Calculated properties

When C10H6B2F4N4 [C2/m] is calculated with r²SCAN+D3(BJ), the unit cell dimension a is 10.83 angstrom, the lattice parameter b is 9.450 angstrom, the cell parameter along the c axis is 5.362 angstrom, the crystal density is 1.735 g/cc, the avg. NN distance r$_{NN}$ is 1.219 angstrom and the conventional-cell β is 102.5 deg. In experiments on it, a = 10.974, b = 9.604, c = 5.526 Å (295 K, X-ray diffraction, on the paper's own axes).